DFT results

Calculations on Zn2Ag10Ca (Fmmm) with r2SCAN yield a formation energy per atom of -0.1 eV/atom.

With r2SCAN, we obtain for CdPt5Sb (P4/mmm) a formation energy per atom of -0.3 eV/atom.

With r²SCAN+U, we obtain for Fe2Sr4TlO9 (Fmm2) a formation energy per atom of -2.3 eV/atom.

Calculations on CuNi4Co (P4/mmm) with r2SCAN yield a formation energy per atom of 0.0 eV/atom.

With r²SCAN+rVV10, we obtain for C5H13KN2O9P2 (P-1) a formation energy per atom of -1.0 eV/atom.

With r2SCAN, we obtain for InAu10Ca (Pmmm) a formation energy per atom of -0.2 eV/atom.

Calculations on Mg2Rh5AlB2 (P4/mbm) with r2SCAN yield a formation energy per atom of -0.8 eV/atom.

Calculations on Zn4Pt4Ca (P42/nmc) with r2SCAN yield a formation energy per atom of -0.6 eV/atom.

With r2SCAN, we obtain for PdAgSe3 (C2/m) a formation energy per atom of -0.2 eV/atom.

With r²SCAN+rVV10, we obtain for Cs3CuHg2Cl9 (P-3m1) a formation energy per atom of -1.5 eV/atom.

With r²SCAN+U+rVV10, we obtain for C4H8K2N4NiO10 (P21/c) a formation energy per atom of -0.8 eV/atom.

With r2SCAN, we obtain for La4ScZn (P4/mmm) a formation energy per atom of -0.1 eV/atom.

In the lab, C2H4O2N2 (P21/c) shows a formation enthalpy of -331 kJ/mol (from enthalpy of combustion). With r²SCAN+rVV10, we obtain for C2H4O2N2 (P21/c) a formation energy per atom of -0.5 eV/atom.

With r2SCAN, we obtain for Sn2Al3AgCa3 (P-62m) a formation energy per atom of -0.5 eV/atom.

Calculations on Na3Bi2SbS6 (C2/m) with r2SCAN yield a formation energy per atom of -0.8 eV/atom.

With r²SCAN+rVV10, we obtain for MnCs4S4 (P42/nmc) a formation energy per atom of -1.2 eV/atom.

With r²SCAN+U, we obtain for WYSrBaO6 (P-1) a formation energy per atom of -3.1 eV/atom.

Calculations on AlCa3P3 (P-1) with r²SCAN+rVV10 yield a formation energy per atom of -1.2 eV/atom.

With r²SCAN+rVV10, we obtain for La7NBr12 (R-3) a formation energy per atom of -2.0 eV/atom.

With r2SCAN, we obtain for Al8ScY3 (R3m) a formation energy per atom of -0.6 eV/atom.

Calculations on Mg8InGa2 (P-1) with r2SCAN yield a formation energy per atom of -0.1 eV/atom.

Calculations on AmCe6O12 (R-3) with r²SCAN+U yield a formation energy per atom of -3.7 eV/atom.

Calculations on Fe4GdB (P6/mmm) with r2SCAN yield a formation energy per atom of -0.2 eV/atom.

Calculations on Zn9Zr2Ca (R-3m) with r2SCAN yield a formation energy per atom of -0.3 eV/atom.

Calculations on KRbCl6 (P2/m) with r²SCAN+rVV10 yield a formation energy per atom of -1.3 eV/atom.

With r2SCAN, we obtain for SnBeN2 (I-42d) a formation energy per atom of -0.4 eV/atom.

Calculations on CuRhZrSi2 (I-4m2) with r2SCAN yield a formation energy per atom of -0.8 eV/atom.

With r2SCAN, we obtain for CuPd8La3 (R3m) a formation energy per atom of -0.7 eV/atom.

With r2SCAN, we obtain for Sc4SbAsTe2 (P2/m) a formation energy per atom of -1.4 eV/atom.

Calculations on PuCs3S3 (P-1) with r²SCAN+rVV10 yield a formation energy per atom of -1.6 eV/atom.

With r2SCAN, we obtain for GaPdLi2 (F-43m) a formation energy per atom of -0.5 eV/atom.

Calculations on AcHSe (P63/mmc) with r2SCAN yield a formation energy per atom of -1.8 eV/atom.